## RbKH4N2 [Pm], -0.75% uniaxial strain along [100]
HSE06 results
calculated smallest direct gap: 3.739 eV

## rhombohedral Cd5F5LiO3 [No. 160], (0001) biaxial strain, ε = +0.5%
PBE+D3(BJ) results
calculated smallest direct gap: 0.919 eV

## trigonal Se [P3121], +1% uniaxial strain along [11-20]
HSE06@PBE results
calculated smallest direct gap: 1.718 eV
expt.: unstrained Se (P3221): smallest direct gap 1.95 eV (at an unstated temperature)

## orthorhombic Na2SeO4 (sodium selenate) [No. 70], uniaxially strained by +2.4% along [001], zero transverse strain
HSE06 results
calculated smallest direct gap: 5.267 eV

## hexagonal H3O9P3Sc2 [No. 176], (0001) biaxial strain, ε = -0.75%
HSE06 results
calculated smallest direct gap: 6.743 eV

## OII-hafnium oxide, (010) in-plane biaxial strain of +2%, no out-of-plane cell relaxation
PBEsol results
calculated smallest direct gap: 3.196 eV
expt.: unstrained HfO2 (monoclinic, P21/c): smallest direct gap 5.61 eV (powder, 300 K, diffuse reflectance)

## rhombohedral AlGa3O6 [No. 146]
HSE06@PBE results
calculated smallest direct gap: 4.849 eV
expt.: Al0.5Ga1.5O3 (alloy, monoclinic beta, C2/m): band gap 5.15 eV (film, XPS energy loss onset)

## cubic H6LiNaSi [No. 216]
PBEsol results
calculated smallest direct gap: 1.692 eV

## rhombohedral Al4As2PSb [No. 160]
GW (G₀W₀@PBEsol) results
calculated smallest direct gap: 1.596 eV

## orthorhombic BiSbO4 (bismuth antimonate) [No. 65], (001) biaxial strain, ε = +0.8%
HSE06@PBE results
calculated smallest direct gap: 2.966 eV

## rock salt lanthanum nitride, +3% [110]/[001] shear strain
HSEsol results
calculated smallest direct gap: 0.706 eV

## MgSnO2 [P4mm], on the lattice of CdSnO2
LDA results
calculated smallest direct gap: 1.608 eV

## triclinic Br2Cl6TaY [No. 1], uniaxially strained by +1% along [001]
HSE06@PBE results
calculated smallest direct gap: 3.087 eV

## monoclinic CuGaO8W2 [No. 3], (100) biaxial strain, ε = +1.5%
PBEsol0 results
calculated smallest direct gap: 2.088 eV

## Y2O3 [R-3c]
GW (G₀W₀@PBE) results
calculated smallest direct gap: 6.023 eV
expt.: Y2O3 (bixbyite, Ia-3): band gap 5.5 eV

## monoclinic Al4AsP3 [No. 8], uniaxially strained by -2.4% along [010]
r2SCAN results
calculated smallest direct gap: 1.870 eV

## tetragonal Cd3Mg5S8 [No. 81], uniaxially strained by +0.5% along [100]
PBEsol results
calculated smallest direct gap: 2.354 eV

## rhombohedral AlGaO3 [No. 148], (0001) biaxial strain, ε = +3%
HSE06@PBE results
calculated smallest direct gap: 5.138 eV
expt.: AlGaO3 (alloy, R-3c): band gap 6.45 eV (film, XPS energy-loss onset)

## cubic Ba3S6W [No. 225], under an applied pressure of 4.5 GPa
B3LYP results
calculated smallest direct gap: 1.148 eV

## hexagonal MoSe4W [No. 187], uniaxially strained by -2.25% along [0001]
TASK results
calculated smallest direct gap: 1.449 eV
expt.: unstrained MoSe4W (alloy, P63/mmc): smallest direct gap 1.6 eV (80 K, reflectance)

## W2SSe3 [P-6m2]
GFN1-xTB (tight binding) results
calculated smallest direct gap: 1.124 eV

## triclinic Be4Br3I5 [No. 1]
GLLB-SC results
calculated smallest direct gap: 6.957 eV

## hexagonal Li3As (lithium arsenide) [No. 194], fixed Li3P cell
WC results
calculated smallest direct gap: 2.045 eV

## β-Ge3N4 [P63/m], started as P63/m
PBEsol results
calculated smallest direct gap: 1.967 eV